Calculated properties

Task: estimate the r2SCAN-L result for Pd3Pt5 (space group Amm2).
Answer: volume 15.6 A^3/atom

Task: estimate the r2SCAN+D3(BJ)-ATM result for tetragonal double perovskite Sr2CdWO6 (space group I4/m) (at 6 GPa).
Answer: volume 13.0 A^3/atom

Task: estimate the rVV10 result for SnPtS2TeSe (space group C2/m) (uniaxial [010] strain of +2.4%).
Answer: volume 24.6 A^3/atom

Q: What does DFT-r2SCAN give for AgAlS2 (space group P-4m2)?
A: The volume is 21.2 A^3/atom.
In the lab, AgAlS2 (P3m1) shows a volume of 18.14 Å³/atom (diffraction).

Task: estimate the rVV10 result for PtBr2ClI (space group C2/m).
Answer: volume 27.6 A^3/atom

Task: estimate the MACE-MPA-0 (machine-learned potential) result for NbV5In2 (space group I4/mmm).
Answer: volume 16.1 A^3/atom

Q: What does DFT-PBEsol give for Ag2InGaSe4 (space group I-42m)?
A: The volume is 25.7 A^3/atom.

Q: What does DFT-HSE06 give for Ga2Se2Te (space group I41md) (-1% uniaxial strain along [001])?
A: The volume is 29.3 A^3/atom.
Experiment gives unstrained Ga2Se2Te (I41md) a volume of 28.26 Å³/atom (diffraction).